Within HSE06, Sr$_{2}$HgO$_{3}$ (space group R-3m, no. 166) (in the unit cell of Ba$_{2}$HgO$_{3}$) is found to have a calculated smallest direct gap of 3.241 eV.
In4AlP5 (space group R3m) was studied in HSE06, where its calculated smallest direct gap equals 1.718 eV. Experimentally, Al0.2In0.8P (P63mc) has a band gap of 1.8 eV (nanostructure, 300 K, broad cathodoluminescence peak assigned to the shell).